Calculated properties

According to r2SCAN+rVV10, a freestanding sheet of VWTe4 (on the lattice of TaWTe4) has a work function of 5.1 eV.
According to GGA-PBEsol, BiSbO4 (P21/c) has a mean electron mass of 0.50 m_e.
According to GGA-PBEsol, Li2MgSb (P63/mmc) (remark: doubtful: the cell is unstable against strain in DFT) has an elastic constant C11 of 31.76 GPa, an elastic constant C12 of 55.19 GPa, an elastic constant C13 of 9.43 GPa, an elastic constant C33 of 57.79 GPa and an elastic constant C44 of 13.96 GPa.
At the GGA-PBEsol level, Ni7Ru (Im-3m) (on the lattice of Fe7Ru) shows a density of states within about 0.2 eV of the Fermi level of 1.765 states/eV per atom, a spin polarisation near the Fermi level of -38.76 % and a largest spin moment on one atom of 1.005 μB.
At the SevenNet-0 (machine-learned potential) level, SiGe9 (R3m) shows a volume of 23 Å³/atom.
At the DFT-LDA level, a freestanding sheet of MnFeBr4 (+1% uniaxial strain in its plane, at right angles to a shortest lattice vector) shows a net moment of 1.5 μB/atom.
According to GGA-PBEsol, MgPb3S2Se2 (Cm) has a hole mass (harmonic mean over directions) of 0.193 m_e.
At the PET-MAD-S 1.6 (machine-learned potential) level, Ga5SbN4As2 (P3m1) shows an elastic constant C11 of 170.7 GPa, an elastic constant C12 of 85.76 GPa, an elastic constant C13 of 28.42 GPa, an elastic constant C33 of 118.5 GPa and an elastic constant C44 of -6.67 GPa.
At the DFT-LDA level, ZrSi3C2Ge2 (P3m1) (remark: doubtful: it includes the strain energy of another functional's geometry) shows an energy of formation of 0.1 eV/atom.
According to GGA-PBE, CoNi2Si6 (I4/mmm) (-0.5% biaxial strain in the (110) plane) has a density of states within about 0.2 eV of the Fermi level of 0.163 states/eV per atom, an energy relative to the unstrained cell of 0.409 meV/atom and a mean in-plane stress, positive in tension of -1.023 GPa.
According to MACE-MPA-0 (machine-learned potential), Sr2BiNbO6 (P4/mmm) (remark: without LO-TO splitting) has a top optical phonon of 681 cm-1.
At the r2SCAN+rVV10 level, NbTiSe3Te (P3m1) (-0.75% biaxial strain in the (0001) plane) shows a lattice constant a of 3.509 Å, a lattice constant c of 12.97 Å, a density of 6.064 g/cm³, a mean distance to the nearest neighbour of 2.616 Å, a shortest distance from Nb to its first shell of neighbours of 2.582 Å and a longest distance from Nb to its first shell of neighbours of 2.798 Å.
At the HSE06@PBE level, a sheet of ZrTe2I2 shows a theoretical band gap of 1.9 eV.
According to DFT-LDA, AlVC2 (P3m1) has a density of states within about 0.2 eV of the Fermi level of 0.272 states/eV per atom.
At the GGA-PBEsol level, CeZn5 (P6/mmm) (+2.4% biaxial strain in the (11-20) plane) shows a volume of 17 Å³/atom. Experiment gives unstrained CeZn5 (P6/mmm) a volume of 18.06 Å³/atom (diffraction).
According to GGA-PBE, FeMnPtNi (Pmmm) (+3% biaxial strain in the (001) plane, other dimensions held) has a density of states within about 0.4 eV of the Fermi level of 0.816 states/eV per atom and a largest spin moment on one atom of 3.719 μB.
At the r²SCAN level, Sn3PbSeS3 (Immm) shows a density of 5.955 g/cm³, a mean distance to the nearest neighbour of 2.933 Å, a lattice constant a of 8.344 Å, a lattice constant b of 8.351 Å and a lattice constant c of 11.82 Å.
At the GGA-PBEsol level, RhCo2 (P-3m1) (-1% biaxial strain in the (0001) plane) shows a lattice constant a of 2.544 Å, a lattice constant c of 12.30 Å, a density of 10.64 g/cm³, a mean distance to the nearest neighbour of 2.459 Å, a shortest distance from Co to its first shell of neighbours of 2.416 Å and a longest distance from Co to its first shell of neighbours of 2.562 Å.
At the GGA-PBEsol level, L12 YPd3 (Pm-3m) shows a density of states within about 0.2 eV of the Fermi level of 0.581 states/eV per atom and a mean Fermi velocity of 4.065 10⁵ m/s.
According to GGA-PBE, HfNb3O8 (Immm) (-3% biaxial strain in the (001) plane, other dimensions held) has a mean distance to the nearest neighbour of 1.994 Å, a shortest distance from O to its first shell of neighbours of 1.963 Å and a longest distance from O to its first shell of neighbours of 2.106 Å.
At the GGA-PBEsol level, TiMoCN (P3m1) (+1% uniaxial strain along [0001]) shows a density of states within about 0.2 eV of the Fermi level of 0.884 states/eV per atom, a mean Fermi velocity of 2.604 10⁵ m/s, an energy relative to the unstrained cell of 1.278 meV/atom and a uniaxial stress, positive in tension of 4.206 GPa.
According to SevenNet-l3i5 (machine-learned potential), Ti3NbO8 (Immm) has a lowest optical phonon at the zone centre (negative if imaginary) of 56.32 cm⁻¹.
According to MACE-MPA-0 (machine-learned potential), LiTaO3 (C2/c) (-1% biaxial strain in the (100) plane) has an energy relative to the unstrained cell of 0.975 meV/atom and a mean in-plane stress, positive in tension of -1.288 GPa.
At the GGA-PBEsol level, W3O (P-31c) shows a volume of 13 Å³/atom.